Calculated properties

MoWS4 (Pm, monoclinic) / PBE+D3(BJ) / density of states within about 0.4 eV of the Fermi level: 0.313 states/eV per atom
Ru2CaSrO6 (P4/mmm, tetragonal), under 4 GPa / revPBE (remark: doubtful) / net magnetic moment: 0.4 μB per atom
WTiO4 (I-4m2), +3% biaxial strain in the (001) plane, other dimensions held / LDA / density of states within about 0.2 eV of the Fermi level: 0.390 states/eV per atom / energy relative to the unstrained cell: 41.20 meV/atom / mean in-plane stress, positive in tension: 19.54 GPa
Ni2OTe (P3m1), on the lattice of Mn2OTe / PBEsol / density of states within about 0.2 eV of the Fermi level: 1.180 states/eV per atom / mean Fermi velocity: 1.720 10⁵ m/s / spin polarisation near the Fermi level: 3.62 % / largest spin moment on one atom: 1.061 μB
Hg2AsBr (R-3m) / r2SCAN / formation energy: -0.1 eV per atom
Mg6As2BiSb (Aem2) / PBEsol / density of states within about 0.4 eV of the Fermi level: 0.040 states/eV per atom
Mn2CaPAs (P3m1, trigonal), under 2 GPa / PBE / largest spin moment on one atom: 3.349 μB
AlGaInN3 (Cm, monoclinic), (001) biaxial strain, ε = -0.5% / PBEsol / volume: 12 Å³ per atom
Ru5Nb3MoTi (Pm, monoclinic), +2% uniaxial deformation along [100] / PBE / calculated band gap: 0.0 eV
AlSc2Mg (Fm-3m, cubic) / r2SCAN (remark: without LO-TO splitting) / highest zone-center phonon frequency: 288 cm⁻¹
AlN (aluminum nitride) / PBEsol / volume: 10 Å³ per atom [measured: volume = 10.43 Å³/atom (diffraction)]
Sn2CS2 (I4/mmm) / PBEsol / density of states within about 0.2 eV of the Fermi level: 0.281 states/eV per atom